{"compound": "NiTe2", "space_group": "R-3m", "lab value": "NiTe2 (P-3m1): formation enthalpy -21 kcal/mol (298 K)", "method": "r2SCAN+rVV10", "E_f [eV per atom]": -0.19}
{"compound": "As2Se3", "space_group": "C2/m", "system": "+2% uniaxial strain along [010], other dimensions held", "lab value": "unstrained As2Se3 (phase not stated): smallest direct gap 2.2 eV (single crystal, optical absorption and photoconduction)", "method": "HSE06+D3", "calculated Eg^dir [eV]": 1.074, "E_strain [meV/atom]": 3.157, "applied uniaxial stress (σ > 0 for tension) [GPa]": 2.111}
{"compound": "intermetallic Ni₄IrCu₂", "space_group": "C2/m", "method": "HSE12s", "calculated band gap Eg [eV]": 0.00}
{"compound": "C32H22CuN8O4S4", "space_group": "P1", "system": "at 4 GPa", "method": "rVV10+SOC", "remark": "doubtful", "maximum local spin moment [μ_B]": 0.017}
{"compound": "Cd4Sb2S", "space_group": "I4/mmm", "method": "r2SCAN+SOC", "average volume per atom [Å^3/atom]": 27.8}
{"compound": "CaAg6Pb2", "space_group": "P4/mmm", "method": "MACE-MPA-0 (machine-learned potential)", "E_f [eV per atom]": -0.05}
{"compound": "barium tantalum oxide Ba₂Ta₃O₈", "space_group": "C2/m", "method": "DFT (r2SCAN)", "DOS near EF (about ±0.4 eV) [states/eV per atom]": 0.247}
{"compound": "NbWMn4", "space_group": "P-3m1", "system": "+2% biaxial strain in the (0001) plane", "method": "DFT (PBEsol)", "average volume per atom [Å^3/atom]": 12.6}
{"compound": "intermetallic BaPd₂Zn₅", "space_group": "Immm", "method": "DFT (r2SCAN)", "crystallographic density Dx [g/cm³]": 7.239, "average distance from each atom to its closest neighbor [Å]": 2.632, "lattice parameter along the a axis [Å]": 4.146, "unit cell dimension b [Å]": 7.358, "c-axis lattice parameter [Å]": 10.18, "average distance from the Zn site to its first coordination shell [Å]": 2.815}
{"compound": "monoclinic Ba₂BiTaO₆", "lab value": "Ba2BiTaO6 (R-3): band gap 3.2 eV (film, 40 nm, optical absorption)", "method": "HSE06@PBE", "calculated band gap Eg [eV]": 3.54}
{"compound": "strontium magnesium oxide SrMgO₄", "space_group": "C2", "method": "WC", "direction-averaged hole mass mh (harmonic mean) [m_e]": 1.838}
{"compound": "intermetallic ScMnSn", "space_group": "Pnma", "method": "hybrid DFT (HSE06)", "remark": "doubtful: it includes the strain energy of another functional's geometry", "E_f [eV per atom]": -0.40}
{"compound": "cadmium sulfide CdS", "space_group": "I4̄m2", "system": "keeping the MnS lattice", "lab value": "unstrained CdS (P63mc): hole mass 0.8 m_e (300 K)", "method": "HSE03", "direction-averaged hole mass mh (harmonic mean) [m_e]": 0.406}
{"compound": "A15 Nb₃Si", "space_group": "Pm3̄n", "system": "-2.25% biaxial strain parallel to (001)", "method": "DFT (r2SCAN)", "remark": "doubtful", "E_strain [meV/atom]": 16.28}
{"compound": "BaSrLaBiO₆", "space_group": "Cm", "method": "evGW0@r2SCAN", "strong-absorption onset (α = 10 μm⁻¹) [eV]": 4.908, "reflectance (589 nm) [%]": 10.88, "589 nm refractive index": 1.984, "extinction coefficient at 589 nm": 0.000, "193 nm refractive index": 1.922, "extinction coefficient at 193 nm": 0.108}
{"compound": "intermetallic VHg", "space_group": "Pm3̄m", "method": "LDA+SOC", "remark": "not the ground state", "calculated band gap Eg [eV]": 0.00}
{"compound": "lead cobalt tungsten oxide Pb₂CoWO₆", "space_group": "C2/m", "method": "PBEsol+DMFT", "max. long-lived d moment (PM state) [μ_B]": 2.841, "largest unscreened (instantaneous) d-shell local moment [μ_B]": 2.876}
{"compound": "rutile (TiO₂)", "lab value": "band gap 3.0 eV (rutile, bulk)", "method": "DFT (r2SCAN)", "calculated band gap Eg [eV]": 2.22}
{"compound": "MgTe₂O₅", "space_group": "C2/c", "method": "DFT (LDA)", "remark": "doubtful", "direction-averaged hole mass mh (harmonic mean) [m_e]": 2.058}
{"compound": "Cu3Au-type PtNi₃", "system": "+2% biaxial strain parallel to (111)", "method": "TM", "DOS near EF (about ±0.2 eV) [states/eV per atom]": 1.380, "mean Fermi velocity ⟨vF⟩ [10⁵ m/s]": 2.665, "near-EF spin polarization [%]": -70.80, "maximum local spin moment [μ_B]": 0.778, "E_strain [meV/atom]": 12.08, "half-trace of the in-plane stress tensor (compression negative) [GPa]": 8.634}
{"compound": "TiV₂SSe₅", "space_group": "P3m1", "method": "rev-vdW-DF2", "DOS near EF (about ±0.2 eV) [states/eV per atom]": 0.497, "near-EF spin polarization [%]": 2.99, "maximum local spin moment [μ_B]": 0.843}
{"compound": "intermetallic Ni₅Cu₇", "space_group": "P3m1", "method": "MACE-MPA-0 (machine-learned potential)", "E_f [eV per atom]": 0.02}
{"compound": "TiMo₂Se₂Te₄", "space_group": "P3m1", "method": "r2SCAN+rVV10", "average volume per atom [Å^3/atom]": 25.2}
{"compound": "Li2Lu2Pd2SnSi", "space_group": "R3m", "method": "DFT (r2SCAN)", "calculated band gap Eg [eV]": 0.47}